Relaxed structures from a DFT study of Cu on Al's site in LaAlO3 (R-3c)

They can include metastable forms and reference structures, such as a clean host or a free molecule. Learned potentials proposed many of the starting structures, and made any amorphous part.

A periodic cell (Al15CuLa16O48, net moment 2 μB), relaxed in DD-RSH-CAM:
80
Lattice="-5.3688 3.0997 8.7405 -5.3688 -3.0997 -8.7405 0 -6.1993 8.7405" pbc="T T T"
La -5.368 -3.096 -5.472
Al -2.685 -1.55 -4.369
O -5.194 -4.641 -3.287
O -6.793 -2.468 -3.278
O -4.105 -2.168 -3.264
Al -5.369 -3.1 -2.186
La -5.366 -6.188 -1.09
O -6.632 -4.033 -1.105
O -3.944 -3.73 -1.091
La -8.045 -1.554 -1.089
O -5.547 -1.558 -1.083
La -2.692 -1.55 -1.09
Al -2.685 -4.65 0.001
Al -5.37 0 0.001
Cu -0.001 0 0.001
O -5.145 -7.715 1.102
O -6.793 -5.583 1.081
O -4.107 -5.247 1.117
O -7.86 -3.101 1.094
La -5.371 -3.103 1.097
O -2.495 -3.083 1.072
O -9.481 -0.975 1.113
O -4.127 -0.93 1.104
O -6.805 -0.611 1.094
O -1.469 -0.587 1.125
Al -5.37 -6.183 2.197
Al -8.04 -1.558 2.198
Al -2.699 -1.559 2.197
O -6.633 -7.145 3.256
O -3.946 -6.81 3.297
La -8.059 -4.651 3.281
O -5.574 -4.654 3.29
La -2.677 -4.651 3.281
O -9.299 -2.492 3.285
O -3.938 -2.508 3.269
O -6.612 -2.159 3.281
O -1.247 -2.173 3.267
O -8.244 -0.002 3.278
La -5.367 0.011 3.28
O -2.878 -0.02 3.306
Al -5.37 -3.1 4.371
Al -0.001 -3.1 4.371
Al -2.685 1.55 4.371
O -7.861 -6.18 5.436
O -6.793 0.611 5.445
La -5.373 -6.21 5.462
O -2.496 -6.197 5.464
O -9.492 -4.026 5.475
O -4.128 -4.041 5.461
O -6.802 -3.692 5.474
O -1.441 -3.708 5.457
La -8.062 -1.548 5.461
O -5.166 -1.546 5.452
La -2.68 -1.55 5.461
O -4.106 0.945 5.486
Al -8.04 -4.641 6.545
Al -2.7 -4.642 6.544
Al -5.369 -0.017 6.545
O -9.27 -5.613 7.617
O -3.935 -5.589 7.648
O -6.612 -5.27 7.638
O -1.258 -5.225 7.63
La -5.368 -3.097 7.646
O -2.879 -3.099 7.648
O -6.632 -0.953 7.625
O -5.594 1.514 7.64
O -8.244 -3.117 7.671
O -3.946 -0.617 7.661
Al -2.685 -1.55 8.742
La -8.047 -4.65 9.831
O -5.192 -4.642 9.825
La -2.694 -4.645 9.831
O -6.795 -2.47 9.834
O -4.107 -2.167 9.847
La -5.373 -0.013 9.832
Al -5.37 -3.1 10.928
O -6.634 -4.031 12.006
O -3.946 -3.732 12.02
O -5.545 -1.559 12.029
La -5.37 -3.104 14.214

A periodic cell (Al15CuLa16O48, charge -1, net moment 1 μB), relaxed in DD-RSH-CAM:
80
Lattice="-5.3688 3.0997 8.7405 -5.3688 -3.0997 -8.7405 0 -6.1993 8.7405" pbc="T T T"
La -5.38 -3.086 -5.519
O -5.193 -4.622 -3.314
O -6.778 -2.449 -3.289
O -4.086 -2.158 -3.24
Al -5.367 -3.097 -2.193
La -5.373 -6.213 -1.068
O -6.639 -4.045 -1.134
O -3.955 -3.735 -1.094
O -5.568 -1.566 -1.075
La -8.071 -1.546 -1.087
La -2.664 -1.544 -1.09
O -2.456 -3.056 1.022
O -5.083 -7.578 1.149
O -6.79 -5.554 1.071
O -7.839 -3.095 1.077
La -5.372 -3.087 1.081
O -9.443 -0.997 1.11
O -4.133 -0.922 1.097
O -6.792 -0.591 1.104
O -4.079 -5.161 1.17
O -1.497 -0.57 1.182
Al -5.359 -6.148 2.211
Al -8.047 -1.552 2.186
Al -2.696 -1.552 2.186
O -6.651 -7.153 3.234
O -3.942 -2.531 3.226
La -8.078 -4.657 3.27
O -5.614 -4.648 3.306
La -2.654 -4.646 3.278
O -9.299 -2.506 3.272
O -1.252 -2.188 3.263
O -6.624 -2.143 3.285
O -8.285 0.013 3.262
La -5.37 0.025 3.266
O -2.9 -0.036 3.336
O -3.951 -6.761 3.359
Al -2.684 -7.746 4.364
Al -5.369 -3.098 4.363
Al 0 -3.096 4.364
O -7.836 -6.157 5.391
O -4.113 -4.049 5.442
La -8.084 -1.547 5.45
O -5.123 -1.547 5.42
O -6.786 0.568 5.368
La -5.367 -6.218 5.462
O -2.451 -6.206 5.465
O -9.485 -4.005 5.464
O -6.795 -3.662 5.502
O -1.437 -3.687 5.456
La -2.658 -1.536 5.458
O -4.086 0.959 5.493
Al -8.042 -4.642 6.541
Al -2.69 -4.641 6.542
Al -5.378 -0.048 6.515
O -9.241 -5.622 7.546
O -3.945 -5.602 7.623
O -6.604 -5.27 7.631
O -1.294 -5.195 7.618
La -5.365 -3.106 7.646
O -6.659 -1.033 7.557
O -5.654 1.383 7.577
O -8.281 -3.138 7.706
O -2.898 -3.099 7.65
O -3.947 -0.639 7.657
Al -5.369 -6.196 8.734
Al -8.053 -1.547 8.734
Al -2.684 -1.547 8.734
La -8.072 -4.649 9.818
O -5.169 -4.627 9.803
La -2.667 -4.646 9.814
O -6.783 -2.458 9.822
La -5.364 0.021 9.795
O -4.099 -2.147 9.862
Al -5.37 -3.096 10.92
O -6.651 -4.035 11.968
O -3.96 -3.744 12.016
O -5.544 -1.571 12.042
Al -2.684 -4.646 13.104
La -5.356 -3.107 14.248
Cu -5.369 -3.097 17.474

A periodic cell (Al15CuLa16O48, charge -2), relaxed in DD-RSH-CAM with forces of up to 0.17 eV/Å left:
80
Lattice="-5.3688 3.0997 8.7405 -5.3688 -3.0997 -8.7405 0 -6.1993 8.7405" pbc="T T T"
La -5.378 -3.107 -5.607
O -5.204 -4.629 -3.309
O -6.784 -2.442 -3.279
O -4.085 -2.166 -3.247
Al -5.369 -3.098 -2.199
La -5.374 -6.254 -1.064
O -6.625 -4.054 -1.127
O -3.944 -3.727 -1.103
O -5.569 -1.568 -1.08
La -8.093 -1.523 -1.058
La -2.638 -1.531 -1.065
O -2.468 -3.073 1.025
O -6.799 -5.592 1.051
O -7.799 -3.137 1.107
La -5.362 -3.097 1.075
O -4.185 -0.946 1.129
O -6.81 -0.584 1.075
O -5.072 -7.575 1.161
O -4.089 -5.169 1.154
O -9.398 -1.087 1.183
O -1.609 -0.584 1.21
Al -5.363 -6.152 2.21
Al -8.017 -1.579 2.21
Al -2.725 -1.569 2.208
O -6.649 -7.185 3.218
O -3.918 -2.566 3.249
O -1.218 -2.186 3.233
La -8.091 -4.683 3.261
O -5.631 -4.655 3.291
La -2.638 -4.668 3.269
O -9.248 -2.534 3.335
O -6.582 -2.123 3.273
O -8.271 0.012 3.267
La -5.376 0.044 3.262
O -3.951 -6.763 3.355
O -2.931 -0.059 3.38
Al -5.368 -3.1 4.361
O -7.807 -6.14 5.341
O -4.155 -4.078 5.45
O -1.488 -3.666 5.386
O -5.105 -1.544 5.431
O -6.785 0.562 5.365
La -5.363 -6.245 5.459
O -2.466 -6.211 5.455
O -9.52 -4.015 5.489
O -6.82 -3.634 5.472
La -8.099 -1.531 5.452
La -2.646 -1.519 5.458
O -4.089 0.984 5.505
Al -8.011 -4.632 6.513
Al -2.719 -4.62 6.512
Al -5.376 -0.047 6.513
O -9.127 -5.613 7.516
O -1.336 -5.109 7.538
O -3.925 -5.617 7.647
O -6.549 -5.253 7.591
La -5.373 -3.104 7.647
O -2.937 -3.061 7.614
O -6.648 -1.034 7.568
O -5.665 1.375 7.562
O -8.267 -3.127 7.696
O -3.938 -0.607 7.67
Al -5.368 -6.2 8.73
Al -8.054 -1.55 8.73
Al -2.684 -1.549 8.731
La -8.098 -4.674 9.784
La -2.641 -4.674 9.778
O -5.165 -4.633 9.8
O -6.794 -2.471 9.822
O -4.113 -2.143 9.846
La -5.363 0.059 9.787
Al -5.37 -3.102 10.916
O -6.65 -4.033 11.967
O -3.956 -3.758 11.997
O -5.533 -1.573 12.029
Al -8.052 -4.649 13.101
Al -2.686 -4.649 13.101
Al -5.368 -0.001 13.1
La -5.36 -3.095 14.325
Cu -5.371 -3.101 17.469

A periodic cell (Al15CuLa16O48, charge +2), relaxed in HSE06:
80
Lattice="-5.3688 3.0997 8.7405 -5.3688 -3.0997 -8.7405 0 -6.1993 8.7405" pbc="T T T"
La -5.366 -3.1 -5.458
Al -2.693 -1.553 -4.373
O -5.201 -4.654 -3.271
O -6.788 -2.468 -3.294
O -4.103 -2.196 -3.276
Al -5.37 -3.098 -2.193
La -5.339 -6.093 -1.069
O -6.659 -3.999 -1.105
O -3.967 -3.745 -1.073
La -8.007 -1.624 -1.06
La -2.721 -1.589 -1.091
O -5.526 -1.541 -1.106
Al -2.679 -4.646 0.009
O -5.138 -7.734 1.06
O -6.781 -5.585 1.076
O -4.094 -5.252 1.129
O -7.87 -3.109 1.116
La -5.367 -3.086 1.111
O -2.491 -3.08 1.088
O -9.482 -0.977 1.056
O -4.112 -0.928 1.098
O -6.794 -0.634 1.092
O -1.455 -0.553 1.102
Al -5.37 -6.154 2.204
Al -8.031 -1.556 2.204
Al -2.72 -1.571 2.208
O -6.651 -7.081 3.309
O -3.973 -6.836 3.281
La -2.692 -4.662 3.26
La -8.061 -4.626 3.262
O -5.562 -4.638 3.281
O -9.335 -2.452 3.25
O -3.964 -2.483 3.268
O -6.639 -2.164 3.304
O -1.3 -2.207 3.343
O -8.247 0.002 3.256
La -5.378 -0.001 3.276
O -2.854 -0.009 3.271
Al -10.697 -3.097 4.369
Al -5.37 -3.1 4.373
Al -2.704 1.509 4.37
O -9.451 -4.004 5.448
O -4.105 -4.03 5.444
O -6.782 0.617 5.426
O -7.927 -6.205 5.526
La -5.344 -6.217 5.472
O -2.543 -6.205 5.466
O -1.391 -3.783 5.541
O -6.783 -3.72 5.467
O -5.178 -1.56 5.469
La -8.052 -1.534 5.453
La -2.702 -1.533 5.478
O -4.093 0.893 5.48
Al -2.762 -4.65 6.548
Al -8.005 -4.579 6.546
Al -5.377 -0.026 6.539
O -9.239 -5.691 7.508
O -1.16 -5.153 7.5
O -6.594 -5.253 7.641
O -2.881 -3.095 7.643
O -6.657 -0.937 7.616
O -5.639 1.534 7.624
O -3.902 -5.578 7.68
O -8.245 -3.124 7.685
La -5.368 -3.078 7.658
O -3.975 -0.624 7.688
Al -5.362 -6.195 8.744
Cu -5.359 3.078 8.723
Al -2.692 -1.558 8.75
O -5.201 -4.648 9.847
O -6.779 -2.458 9.828
La -5.376 -0.027 9.828
La -8.004 -4.647 9.861
La -2.729 -4.619 9.86
O -4.093 -2.185 9.864
Al -5.371 -3.095 10.937
O -6.654 -4.014 12.002
O -3.949 -3.737 12.041
O -5.547 -1.553 12.039
La -5.382 -3.129 14.168

A periodic cell (Al15CuLa16O48, charge +1, net moment 1 μB), relaxed in HSE06:
80
Lattice="-5.3688 3.0997 8.7405 -5.3688 -3.0997 -8.7405 0 -6.1993 8.7405" pbc="T T T"
La -5.369 -3.103 -5.468
Al -5.368 -6.197 -4.371
Al -2.69 -1.55 -4.371
O -5.198 -4.638 -3.287
O -6.801 -2.467 -3.279
O -4.109 -2.17 -3.269
Al -5.37 -3.098 -2.191
La -5.389 -6.165 -1.096
O -6.64 -4.018 -1.097
O -3.955 -3.734 -1.089
La -8.022 -1.626 -1.059
La -2.7 -1.563 -1.088
O -5.544 -1.547 -1.094
Al -2.689 -4.652 0.001
O -5.126 -7.73 1.102
O -6.785 -5.591 1.084
O -4.104 -5.239 1.126
O -7.852 -3.113 1.108
La -5.355 -3.095 1.102
O -2.489 -3.081 1.07
O -9.461 -0.982 1.077
O -4.112 -0.929 1.095
O -6.792 -0.617 1.098
O -1.455 -0.568 1.123
Al -5.363 -6.157 2.206
Al -8.034 -1.556 2.199
Al -2.701 -1.567 2.198
O -6.646 -7.082 3.328
O -3.956 -6.809 3.296
La -8.071 -4.633 3.258
O -5.571 -4.634 3.283
La -2.676 -4.646 3.278
O -9.312 -2.477 3.268
O -3.939 -2.494 3.269
O -6.623 -2.156 3.291
O -1.255 -2.173 3.267
O -8.252 0.003 3.269
La -5.373 0.002 3.277
O -2.867 -0.009 3.28
Al -5.37 -3.097 4.372
Al -2.711 1.509 4.37
O -6.793 0.615 5.437
O -7.924 -6.196 5.525
La -5.333 -6.205 5.482
O -2.514 -6.198 5.461
O -9.476 -4.011 5.463
O -4.122 -4.036 5.461
O -6.801 -3.703 5.466
O -1.439 -3.711 5.455
O -5.167 -1.552 5.455
La -2.679 -1.557 5.46
La -8.066 -1.533 5.454
O -4.112 0.926 5.483
Al -2.698 -4.641 6.541
Al -5.375 -0.03 6.539
Al -8.015 -4.574 6.552
O -9.252 -5.695 7.502
O -6.606 -5.248 7.644
O -1.237 -5.219 7.616
O -2.867 -3.1 7.648
O -6.646 -0.97 7.61
O -5.625 1.496 7.644
O -3.924 -5.583 7.653
O -8.273 -3.132 7.69
La -5.353 -3.09 7.654
O -3.956 -0.634 7.672
Al -5.366 -6.193 8.742
Al -2.684 -1.56 8.749
Cu -5.379 3.078 8.734
O -5.184 -4.645 9.839
La -2.698 -4.638 9.821
O -6.786 -2.466 9.831
La -5.375 -0.012 9.829
La -8.016 -4.643 9.86
O -4.098 -2.172 9.855
Al -5.363 -3.099 10.932
O -6.645 -4.028 11.998
O -3.946 -3.725 12.043
O -5.546 -1.557 12.029
La -5.395 -3.103 14.192

A periodic cell (Al15CuLa16O48, charge +2), relaxed in DD-RSH-CAM:
80
Lattice="-5.3688 3.0997 8.7405 -5.3688 -3.0997 -8.7405 0 -6.1993 8.7405" pbc="T T T"
La -5.369 -3.093 -5.447
Al -2.685 -1.55 -4.369
O -5.22 -4.647 -3.284
O -6.783 -2.447 -3.282
O -4.092 -2.193 -3.272
Al -5.369 -3.099 -2.19
La -5.355 -6.145 -1.101
O -6.65 -4 -1.101
O -3.958 -3.757 -1.091
La -8.016 -1.586 -1.099
O -5.51 -1.552 -1.088
La -2.734 -1.561 -1.1
Al -2.685 -4.65 0.001
Al -5.37 0 0.001
Cu -0.001 0 0.001
O -5.133 -7.807 1.069
O -6.771 -5.572 1.08
O -4.108 -5.287 1.111
O -7.897 -3.087 1.099
La -5.373 -3.102 1.098
O -2.517 -3.074 1.075
O -9.565 -0.956 1.064
O -4.097 -0.912 1.103
O -6.807 -0.641 1.088
O -1.414 -0.533 1.075
Al -5.381 -6.136 2.228
Al -7.996 -1.57 2.227
Al -2.73 -1.592 2.224
O -6.637 -7.108 3.258
O -3.968 -6.84 3.274
La -2.679 -4.661 3.281
La -8.066 -4.645 3.283
O -5.556 -4.641 3.29
O -9.313 -2.452 3.266
O -3.949 -2.494 3.277
O -6.612 -2.175 3.285
O -1.265 -2.187 3.262
O -8.218 -0.007 3.266
La -5.359 0.011 3.28
O -2.834 -0.017 3.274
Al -5.37 -3.1 4.371
Al -0.001 -3.1 4.371
Al -2.685 1.55 4.371
O -7.906 -6.182 5.469
La -5.38 -6.213 5.461
O -2.522 -6.193 5.477
O -9.474 -4.012 5.48
O -4.127 -4.026 5.457
O -6.79 -3.707 5.466
O -1.427 -3.746 5.476
O -5.183 -1.559 5.452
La -2.674 -1.552 5.461
La -8.059 -1.541 5.462
O -6.77 0.64 5.468
O -4.103 0.91 5.484
Al -8.009 -4.606 6.519
Al -2.743 -4.63 6.515
Al -5.357 -0.064 6.514
O -6.641 -5.288 7.638
La -5.369 -3.095 7.644
O -2.843 -3.113 7.644
O -6.632 -0.911 7.631
O -9.324 -5.668 7.667
O -3.933 -5.558 7.654
O -1.175 -5.245 7.679
O -8.223 -3.125 7.667
O -3.968 -0.628 7.663
O -5.607 1.606 7.673
Al -2.685 -1.55 8.741
La -8.006 -4.638 9.842
O -5.228 -4.647 9.83
La -2.722 -4.617 9.841
O -6.781 -2.443 9.834
O -4.088 -2.201 9.843
La -5.384 -0.058 9.842
Al -5.37 -3.101 10.933
O -6.646 -4.008 12.014
O -3.956 -3.753 12.025
O -5.519 -1.552 12.026
La -5.371 -3.103 14.19

A periodic cell (Al15CuLa16O48, charge +2), relaxed in DD-RSH-CAM with forces of up to 0.16 eV/Å left:
80
Lattice="-5.3688 3.0997 8.7405 -5.3688 -3.0997 -8.7405 0 -6.1993 8.7405" pbc="T T T"
La -5.373 -3.106 -5.462
Al -5.368 -6.195 -4.374
O -5.226 -4.641 -3.285
O -6.797 -2.463 -3.266
O -4.097 -2.172 -3.277
Al -5.369 -3.097 -2.193
La -5.396 -6.16 -1.079
O -6.632 -4.001 -1.08
O -3.942 -3.752 -1.113
O -5.508 -1.549 -1.081
La -7.992 -1.618 -1.033
La -2.765 -1.544 -1.025
Cu -0.018 -0.01 -0.029
O -5.185 -7.751 1.106
O -6.794 -5.579 1.103
O -4.116 -5.269 1.096
O -7.878 -3.114 1.111
La -5.36 -3.117 1.115
O -2.537 -3.092 1.08
O -9.48 -0.963 1.085
O -4.128 -0.907 1.118
O -6.811 -0.62 1.094
O -1.464 -0.627 1.069
Al -5.367 -6.164 2.203
Al -8.03 -1.562 2.207
Al -2.686 -1.56 2.194
La -8.061 -4.619 3.219
La -5.334 -0.019 3.22
O -3.958 -6.832 3.261
O -5.519 -4.635 3.276
La -2.682 -4.625 3.267
O -3.929 -2.462 3.29
O -9.304 -2.446 3.288
O -6.611 -2.19 3.265
O -1.246 -2.186 3.252
O -2.812 -0.007 3.26
O -6.656 -7.037 3.377
O -8.15 -0.009 3.364
Al -2.742 -7.691 4.336
Al -5.372 -3.099 4.368
Al -2.71 1.475 4.354
O -1.431 -3.736 5.435
O -5.222 -1.53 5.439
O -7.944 -6.203 5.482
La -5.302 -6.191 5.486
O -2.546 -6.204 5.466
O -9.466 -3.981 5.476
O -4.12 -4.007 5.479
O -6.809 -3.747 5.453
La -8.105 -1.609 5.478
La -2.672 -1.569 5.453
O -6.76 0.671 5.505
O -4.093 0.907 5.461
Al -2.689 -4.632 6.547
Al -8.031 -4.574 6.579
Al -5.308 -0.071 6.572
O -9.245 -5.682 7.51
O -5.682 1.519 7.494
O -6.614 -5.281 7.623
O -1.244 -5.215 7.617
O -2.839 -3.082 7.639
O -6.628 -0.967 7.634
O -3.934 -5.552 7.672
O -8.241 -3.13 7.695
La -5.349 -3.103 7.664
O -3.943 -0.62 7.676
Al -5.381 -6.186 8.743
Al -8.052 -1.556 8.743
Al -2.684 -1.559 8.746
O -5.226 -4.646 9.836
La -2.695 -4.644 9.818
O -4.104 -2.191 9.835
La -8.035 -4.628 9.85
O -6.799 -2.458 9.86
La -5.388 -0.029 9.851
Al -5.365 -3.105 10.935
O -6.636 -4.024 12.036
O -3.947 -3.75 12.025
O -5.508 -1.546 12.016
La -5.393 -3.066 14.18

A periodic cell (Al15CuLa16O48, charge +1, net moment 1 μB), relaxed in DD-RSH-CAM with forces of up to 0.11 eV/Å left:
80
Lattice="-5.3688 3.0997 8.7405 -5.3688 -3.0997 -8.7405 0 -6.1993 8.7405" pbc="T T T"
La -5.369 -3.105 -5.468
Al -5.368 -6.195 -4.371
Al -2.689 -1.552 -4.374
O -5.21 -4.632 -3.29
O -6.807 -2.464 -3.28
O -4.103 -2.181 -3.268
Al -5.374 -3.099 -2.19
La -5.388 -6.164 -1.091
O -6.645 -4.015 -1.097
O -3.96 -3.739 -1.088
La -2.694 -1.566 -1.082
O -5.536 -1.546 -1.098
La -8.021 -1.63 -1.042
Al -2.689 -4.651 0.002
O -5.143 -7.73 1.093
O -6.784 -5.589 1.089
O -4.098 -5.247 1.127
O -7.863 -3.115 1.11
La -5.35 -3.097 1.103
O -2.501 -3.083 1.071
O -9.455 -0.964 1.069
O -4.113 -0.927 1.092
O -6.789 -0.624 1.098
O -1.445 -0.591 1.124
Al -5.364 -6.162 2.207
Al -2.698 -1.562 2.192
Al -8.044 -1.549 2.195
La -8.067 -4.614 3.239
O -3.963 -6.817 3.3
O -5.556 -4.631 3.28
La -2.675 -4.641 3.273
O -9.323 -2.463 3.261
O -3.948 -2.486 3.267
O -6.636 -2.164 3.293
O -1.265 -2.182 3.273
O -8.246 0.003 3.269
La -5.382 -0.003 3.273
O -2.868 -0.017 3.279
O -6.659 -7.067 3.352
Al -5.373 -3.098 4.373
Al -2.718 1.475 4.352
O -6.791 0.621 5.434
O -7.937 -6.189 5.526
La -5.295 -6.203 5.487
O -2.532 -6.198 5.462
O -9.469 -3.993 5.458
O -4.112 -4.024 5.464
O -6.8 -3.724 5.464
O -1.43 -3.721 5.459
O -5.181 -1.552 5.457
La -2.684 -1.568 5.459
La -8.068 -1.535 5.454
O -4.106 0.926 5.483
Al -2.688 -4.641 6.549
Al -5.376 -0.019 6.543
Al -8.019 -4.558 6.569
O -9.227 -5.686 7.47
O -6.597 -5.242 7.646
O -1.237 -5.239 7.618
O -6.653 -0.957 7.612
O -5.607 1.499 7.648
O -3.923 -5.576 7.655
O -8.263 -3.123 7.69
La -5.353 -3.084 7.655
O -2.856 -3.102 7.652
O -3.96 -0.643 7.673
Al -5.365 -6.193 8.742
Al -2.683 -1.564 8.748
Cu -5.377 3.075 8.731
La -2.698 -4.653 9.82
O -5.185 -4.647 9.844
O -6.78 -2.461 9.828
La -5.382 -0.01 9.83
La -8.023 -4.641 9.859
O -4.092 -2.181 9.856
Al -5.364 -3.1 10.933
O -6.651 -4.021 11.997
O -3.947 -3.731 12.048
O -5.537 -1.557 12.026
La -5.403 -3.098 14.19
